First-principles data

Ba1 Cr2 O14 P4 (space group P-1, no. 2)
functional: r²SCAN
calculated E_CBM − E_VBM over the mesh k-points only (may exceed the true Eg, taken as 0 if below 0.1 eV): 2.66 eV

ordered In0.5Ga0.5Se (space group R3m, no. 160), +3% biaxial strain in the (0001) plane
functional: PBE+D3(BJ)
lattice parameter along the a axis: 4.013 Å
lattice constant c: 23.84 Å
mass density: 5.132 g/cm3
⟨dNN⟩: 2.597 Å
minimum distance from Se to its nearest neighbors: 2.552 Å
maximum first-shell bond length around selenium: 2.655 Å

Zn-Sn compound Zn5Sn (space group R32, no. 155)
functional: PBE
volume: 18.7 Å³/atom

PdNi (space group C2/m)
functional: PBEsol
magnetic moment: 0.53 μB/atom

Pt3Al (space group Pm-3m), +0.8% biaxial strain in the (001) plane
functional: r²SCAN
volume: 14.8 Å³/atom

ordered Mg0.5Zn0.5O (space group P-4m2, no. 115), -3% biaxial strain in the (001) plane
functional: rigid-ion Morse (force field)
strain energy Es: 5.571 meV atom⁻¹
mean biaxial stress (tension positive): -2.689 GPa

RuIrO4 (ruthenium iridium oxide) (space group Cmmm, no. 65), -0.75% biaxial strain in the (100) plane
functional: PBEsol
volume: 10.3 Å³/atom

Lu-Ni compound LuNi5 (space group P6/mmm, no. 191), +2% uniaxial strain along [1-100]
functional: r²SCAN
electronic density of states near the Fermi level (within about 0.2 eV): 0.786 states/eV per atom
spin polarisation near the Fermi level: -56.31 %
largest local magnetic moment (spin contribution): 0.488 μ_B

Li-La-Ga compound Li2LaGa (space group Fm-3m, no. 225)
functional: PBE
mass density: 4.513 g/cm3
⟨dNN⟩: 2.985 Å
lattice parameter along the a axis: 6.893 Å
mean distance d_avg of the 8 nearest atoms from the Ga site: 2.985 Å

ordered In0.5Ga0.5N (space group Pmc2_1, no. 26), +1.5% uniaxial strain along [010]
functional: PBEsol
minimum optical phonon frequency ω_min at the Γ point (imaginary modes negative): 87.01 cm⁻¹

NbMoSe4 (space group P-6m2)
functional: r2SCAN+rVV10
volume: 21.6 Å³/atom

HfSn3Se8 (hafnium tin selenide), 2D sheet, -2% biaxial strain in its plane
functional: PET-OMAD-S (machine-learned potential)
strain energy Es: 8.010 meV atom⁻¹
average in-plane stress σ2D (+ tensile, − compressive): -1.613 N/m

Hf2 O8 Si1 Zr1 (space group P2, no. 3), on the lattice of Hf2ZrTiO8
functional: r²SCAN
remark: doubtful
harmonic average of the effective mass of holes over crystal directions: 3.736 m0

ordered Sc0.6Al0.4N (space group R-3m, no. 166), +2.4% biaxial strain in the (0001) plane, other dimensions held
functional: PBE
harmonic average of the effective mass of holes over crystal directions: 0.447 m0
strain energy Es: 19.01 meV atom⁻¹
mean biaxial stress (tension positive): 11.95 GPa

CrFeB2 (space group Pmc21)
functional: PBEsol
lattice parameter along the a axis: 2.911 Å
unit cell dimension b: 4.078 Å
lattice constant c: 5.436 Å
mass density: 6.663 g/cm3
⟨dNN⟩: 1.953 Å

wurtzite MgS (space group P63mc)
functional: r²SCAN
remark: without LO-TO splitting
maximum zone-center phonon frequency (no LO-TO splitting): 342 cm⁻¹
measured: MgS (Fm-3m): highest zone-centre phonon 240 cm⁻¹ (infrared spectroscopy)

AlBBi2 (space group R3m), at 3 GPa
functional: PBEsol
volume: 24.8 Å³/atom

PbAl2HfO6 (space group I-42m)
functional: PBE
remark: doubtful: it includes the strain energy of another functional's geometry
formation enthalpy: -2.58 eV atom⁻¹

HfMo3N4 (hafnium molybdenum nitride) (space group C2/m, no. 12), +3.6% uniaxial strain along [100]
functional: PBE
volume: 10.7 Å³/atom

Ge4 N4 O1 S1 (space group Cm, no. 8), +2% uniaxial strain along [010], other dimensions held
functional: HSE06@PBE
calculated VBM–CBM gap: 4.00 eV

ordered Hf0.5Zr0.5N (space group C2/m, no. 12), R-3m order
functional: SevenNet-l3i5 (machine-learned potential)
volume: 12.0 Å³/atom

Ca1 I2 O2 Zr1 (space group P4mm, no. 99), at 2 GPa
functional: PBE+D3(BJ)
volume: 20.9 Å³/atom

ZnAl2ZrN4 (zinc aluminum zirconium nitride) (space group Pm, no. 6), at 9 GPa
functional: MACE-MPA-0 (machine-learned potential)
volume: 11.7 Å³/atom

ScAgTi2O6 (scandium silver titanium oxide) (space group I-42m, no. 121)
functional: r²SCAN
volume: 10.8 Å³/atom